We ran MS-PBEl on Hf2CoCu in P4/mmm and found that its net magnetization is 0.15 Bohr magnetons per atom.
We ran vdW-DF on the point defect Li_Cd in B1 CdSe (1 in 16) (remark: doubtful: it includes the strain energy of another functional's geometry) and found that its substitutional energy is -0.72 eV.
When the (010) facet of Sc4AuSe3 in P2/c, no. 13 (7.7 Å film) is calculated with r2SCAN meta-GGA, the WF is 3.46 eV.
When a (100) film of YRh2B2C (about 8 Å thick, with Pd for the outermost Rh) is calculated with r2SCAN meta-GGA, the WF is 4.14 eV.
When the point defect C_O (site 3 of 4) in SrLaTi2O6 in Pmn21, no. 31 (1 in 24) is calculated with HSE06 hybrid DFT, the D(E) averaged from about 0.4 eV below to about 0.4 eV above E_F is 0.177 states/eV per atom.
When vanadium replacing titanium in TiNbSi2As2 in P4mm, no. 99 (1 in 4) is calculated with PET-OMat-S (machine-learned potential), the substitutional energy is 0.62 eV.
When YGe2TaO8 in I-4m2, no. 119 is calculated with HSE06@PBE, the computed band gap is 5.70 eV.
We ran DFT-LDA on LaSnO in P4/nmm (remark: doubtful: it includes the strain energy of another functional's geometry) and found that its ΔE_f is -2.30 eV per atom.
When the neutral point defect Se_Te in Mo2Se3Te in Pm, no. 6 (24-atom cell) is calculated with HSEsol (remark: doubtful: the average over energy may be far from the value at the Fermi level itself, and can even change the other way), the D(E) averaged from about 0.4 eV below to about 0.4 eV above E_F is 0.138 states/eV per atom.
We ran SevenNet-l3i5+D3(BJ) (machine-learned potential) on LaSeO3F in P21/m and found that its incompressibility is 39 GPa.
When the point defect Fe_Ru in RuAl6 in Cmcm, no. 63 (1 in 4) is calculated with DFT (PBEsol), the substitutional energy is 0.81 eV.
We ran r2SCAN meta-GGA on the point defect P_Se in ZrGaSe in P4/nmm, no. 129 (1 in 8) and found that its substitutional energy is 0.70 eV.
We ran DD-r2SCANH on the neutral point defect V_Si in Sn2GeSi3N8 in R3m, no. 160 (28-atom cell) and found that its total spin magnetic moment of the cell is 4 Bohr magnetons and its largest local magnetic moment (spin contribution) is 0.621 Bohr magnetons.
We ran r2SCAN meta-GGA on Na5HCl3F in Cm, no. 8 and found that its Na5HF4–Na5HCl4 mixing energy (C2/m endmembers as reference) is 37.88 meV per atom.
When a (10-11) surface slab of Sr4In2Ga (about 14 Å thick (on the ordered crystal's own axes), with Ba for the outermost Sr) is calculated with HSE06 hybrid DFT, the computed band gap is 0.00 eV.
When a (110) film of CrMnAl2 (about 10 Å thick, with Ga for the outermost Al) is calculated with WC (remark: doubtful), the net magnetization is 0.00 Bohr magnetons per atom.
We ran rVV10 on a nanosheet of Ti3Se2 in I4/mmm, no. 139 (1 layer) and found that its WF is 4.41 eV.
When the neutral point defect H_i in YRu2Zn2C in P4/mmm, no. 123 (24-atom cell) is calculated with DFT (PBEsol), the D(E) averaged from about 0.4 eV below to about 0.4 eV above E_F is 0.440 states/eV per atom.
When Cr2Co5Ir in I4/mmm is calculated with r2SCAN meta-GGA, the atomic volume is 11.8 Å^3/atom.
We ran GAM on the neutral point defect V_As in KAs4O6Br in P6/mmm, no. 191 (36-atom cell) (remark: doubtful: the run may have ended in a false, metastable or unconverged electronic or spin state) and found that its computed HOMO-LUMO gap is 0.000 eV.
We ran r2SCAN meta-GGA on Li substituting for Ge in A15 Nb3Ge in Pm-3n (12.5% Li) (remark: doubtful: the average over energy may be far from the value at the Fermi level itself, and can even change the other way) and found that its D(E) averaged from about 0.4 eV below to about 0.4 eV above E_F is 1.054 states/eV per atom.
We ran r2SCAN-L on the neutral point defect Sc_i in Sc8N5 in R-3m, no. 166 (52-atom cell) and found that its D(E) averaged from about 0.4 eV below to about 0.4 eV above E_F is 0.428 states/eV per atom.
We ran HSE03 on ZrSe2 in P-6m2, no. 187 and found that its computed direct gap E_g,dir is 1.528 eV. In the lab, ZrSe2 (P-3m1) shows a smallest direct gap of 1.61 eV.
When Sn2TeSeO10 in C2, no. 5 is calculated with r2SCAN+rVV10, the computed band gap is 1.96 eV.